Calculations on trigonal Nb4Ta3Mo2 (P-3m1) with r2SCAN+SOC yield an average volume per atom of 17 A^3/atom.

Calculations on hexagonal Ba3B2Ti3O12 (P-62m) ((0001) biaxial strain, ε = +1.6%) with PET-OMat-S+D3(BJ) (machine-learned potential) yield an average volume per atom of 13 A^3/atom. Experiment gives unstrained Ba3B2Ti3O12 (P-62m) a volume of 13.03 Å³/atom (diffraction).

With HSE06 hybrid DFT, we obtain for cubic Laves phase NbCr2 (uniaxial strain ε = +2.4% along [110]) (remark: doubtful: this method may have relaxed the cell to another structure than the given one) an average volume per atom of 13 A^3/atom. Experiment gives unstrained NbCr2 (Fd-3m) a volume of 14.13 Å³/atom (diffraction).

With r2SCAN meta-GGA, we obtain for monoclinic Mg3Ge2CN6 (C2/m) an average volume per atom of 12 A^3/atom.